Calculated properties

As2Se3 (C2/m), -1.5% uniaxial strain parallel to [100]
functional: HSE06+D3(BJ)
atomic volume: 22.0 A^3/atom
experiment: unstrained As2Se3 (C2/m): volume = 23.13 Å³/atom (diffraction)